DFT results

crystal; space group; system; method; result; measured
calcium telluride; P63/mmc, #194; -; hybrid DFT (HSE06); calculated bandgap energy 2.39 eV; CaTe (Fm-3m): optical gap = 4.1 eV
ordered Ga0.25Al0.75Sb; I-42m, #121; temperature: 300; r2SCAN+rVV10; c-axis phonon thermal conductivity κph at T = 300 K (Boltzmann transport equation, r²SCAN meta-GGA) 39.38 W/mK; -
NaBa4Be2Ti2B6O18Cl3; P42nm; -; DFT (PBEsol); calculated smallest valence-to-conduction band separation at the same k-point 3.14 eV; -
CoFe3O16P4; Pm, #6; -; r2SCAN+U; "shear elastic modulus 53 GPa; elastic modulus 124 GPa"; -
Ge2O12Y5; C2/m, #12; -; DFT (r2SCAN); "largest site-resolved magnetic moment 0.13 μ_B; magnetisation μ0M 0.05 T; absolute DOS spin polarization at EF 99 %; energetic preference for ferromagnetism over the lowest-lying alternative ordering 6 meV per magnetic atom"; -
BaInLa6; P4/mmm, #123; -; DFT (r2SCAN); "calculated density 6.04 g/cm³; cohesion energy 3.65 eV/atom; DOS at EF 0.966 per eV per atom"; -
AuSi3Sr2; Fmmm, #69; -; Meep, on r2SCAN; "wire-grid polarization extinction ratio (PER) at 365 nm 30.8 dB; wire grid polariser transmission at 365 nm 65 %"; -
Ca3YO4; I4/mmm; wavelength: 633, thickness: 10; PBEsol, for the best-conducting or the mean polarisation; ħω_p of the lowest plasmon (most conductive polarisation or polarisation average) 2.19 eV; -
Al4Ti; I4/m, #87; -; DFT (r2SCAN); magnetic moment 0.00 μ_B/atom; -
BaZnBe2(BO3)2F2; P-3; -; hybrid DFT (HSE06); εs 9.8; -
SnTe3Tl4; I4/mcm, #140; -; r2SCAN+rVV10; incompressibility 34 GPa; -
N5Th4Y; R-3m, #166; -; r2SCAN, Reuss's bound at 300 K; BR (300 K, r2SCAN) 173.8 GPa; -
YGeH; Cmcm; -; vdW-DF-cx; magnetic moment 0.00 μ_B/atom; -
Cu3Mn3S8; R-3m, #166; -; DFT (r2SCAN); magnetic moment 0.58 μ_B/atom; -
MgSi7C7; P3m1; -; hybrid DFT (HSE06); formation enthalpy -0.22 eV/atom; -
IrRuScTi; F-43m, #216; -; DFT (r2SCAN); "shear elastic modulus 102 GPa; elastic modulus 263 GPa"; -
NaTe4V2(311) surface; C2/m, #12; -; DFT (PBEsol); WF 4.35 eV; -
Mg2Sb2Te5; P-3m1; temperature: 900, bands: hse06, carriers: holes, doping: 19; strained cells' stresses (r2SCAN); longitudinal modulus M passed to AMSET 48 GPa; -
NdGaO3; Pnma; (120) surface; DFT (r2SCAN); surface energy σ 1.44 J m⁻²; -
B12Li; R-3m, #166; -; DFT (r2SCAN); magnetic moment 0.00 μ_B/atom; -
TaFe2Ru9Ga2Al4; P-1; -; DFT (r2SCAN); average volume per atom 13.5 Å³ per atom; -
AlMo3Zr2; P63/mmc, #194; spin-orbit: if heavy; anisotropic Eliashberg theory in r2SCAN; superconducting transition temperature from anisotropic Eliashberg theory in r2SCAN, including any correction for spin-orbit coupling 2.6 K; -
AlPtSc; Cmcm, #63; -; BEEF-vdW; "calculated density 8.31 g/cm³; DOS at EF 0.44 per eV per atom"; -
chalcopyrite BCuS2; -; carriers: electrons; a thermal average over PBEsol's bands (fitted to HSE06's, with spin-orbit coupling); electron conductivity effective mass (HSE06) 0.426 m₀; -